TlGaSSe in #156; PBE+D3(BJ); V/N: 25.9 Å³/atom
Ta2NbMo2C5 in #139, -2% equibiaxial strain in (001); GGA-PBE; V/N: 10.6 Å³/atom
Mn2FeNi in P4mm, +4.5% uniaxial strain along [100]; MEAM (force field); V/N: 12.1 Å³/atom
ordered Hf0.25Ti0.75O2 in #65, +1.5% equibiaxial strain in (100); GGA-PBEsol; V/N: 11.2 Å³/atom
GaP in #166, -2.4% equibiaxial strain in (10-10); LDA; V/N: 19.4 Å³/atom [expt.: unstrained GaP (F-43m): volume = 20.24 Å³/atom (diffraction)]
TiO2 in #154, -0.8% equibiaxial strain in (0001); GFN1-xTB (tight binding); V/N: 16.9 Å³/atom [expt.: unstrained TiO2 (P42/mnm): volume = 10.40 Å³/atom (diffraction)]
sphalerite-type CdTe; LDA; V/N: 32.6 Å³/atom [expt.: volume = 34.01 Å³/atom (diffraction)]
Sr2MgWO6 in #87, -3.6% equibiaxial strain in (001); GGA-PBE; V/N: 12.2 Å³/atom
MoRuNi2 in #47; MACE-MPA-0 (machine-learned potential); V/N: 12.9 Å³/atom
CuAu-ordered GaSb0.5As0.5 in #115; RPBE; V/N: 27.7 Å³/atom
SmCo4Sb12 in #204; GGA-PBE; V/N: 22.9 Å³/atom
VCo4Ni3Si4 in #6; PET-OMat-S (machine-learned potential); V/N: 11.1 Å³/atom
Cu6SbAsS8 in Pm, +1.2% biaxial strain in the (100) plane; PET-OMAD-S (machine-learned potential); V/N: 18.6 Å³/atom
NaO in P-62m; GGA-PBE (remark: doubtful: the cell isn't fully relaxed); V/N: 13.1 Å³/atom [expt.: volume = 12.48 Å³/atom (diffraction)]
In2Ga6Se5S3 in #156, -2.25% equibiaxial strain in (0001); PBE+D3(BJ); V/N: 23.6 Å³/atom
hcp Mg in P63/mmc; GGA-PBEsol; V/N: 22.5 Å³/atom [expt.: volume = 23.79 Å³/atom (diffraction)]
ordered InP0.75As0.25 in #160, -2% equibiaxial strain in (0001); GGA-PBEsol; V/N: 25.4 Å³/atom
Ba2BiTaS6 in #225; MACE-MPA-0 (machine-learned potential); V/N: 27.6 Å³/atom
In8Te3Se3S2 in #156; MACE-MPA-0+D3(BJ) (machine-learned potential); V/N: 31.3 Å³/atom
Al5P2As3 in R3m; GFN1-xTB (tight binding); V/N: 21.5 Å³/atom
MnFeCoNi9 in Amm2; PET-OMat-S (machine-learned potential); V/N: 11.0 Å³/atom
Sb2Se5 in Fdd2; GGA-PBEsol; V/N: 29.8 Å³/atom
GaAl6As6P in #160; optB88-vdW; V/N: 23.2 Å³/atom
ordered Ta1.5Nb0.5O5 in #8; GGA-PBEsol; V/N: 13.8 Å³/atom